AlB2-type HfB2 / DFT-HSE06 / formation energy: -1.08 eV/atom; vs expt.: formation enthalpy -335.98 kJ/mol (AlB2 type, 298 K)
wolframite-type MnMoO4 (space group P2/c) / DFT-r2SCAN / formation energy: -2.16 eV/atom; vs expt.: MnMoO4 (C2/m): formation enthalpy -2.058 eV/atom (298 K, solution calorimetry)
Rb2AgVS4 (space group Fddd) / rev-vdW-DF2 / formation energy: -1.02 eV/atom
phenacite (Be2SiO4) / PBE0 / formation energy: -2.90 eV/atom; vs expt.: formation enthalpy -2159 kJ/mol (298 K)
spinel Co3S4 / rVV10 / formation energy: -0.48 eV/atom; vs expt.: formation enthalpy -359 kJ/mol (cubic, 298 K)
monoclinic Cu2SnS3 / BEEF-vdW / formation energy: -0.34 eV/atom; vs expt.: formation enthalpy -264 kJ/mol (from its formation enthalpy from sulphides)
Ti2Ag (space group I4/mmm) / rVV10 / formation energy: -0.06 eV/atom; vs expt.: formation enthalpy -0.02384 eV/atom (powder, direct synthesis calorimetry)
Fe2BP3O12 (space group P63/m) / vdW-DF3-opt2 / formation energy: -2.08 eV/atom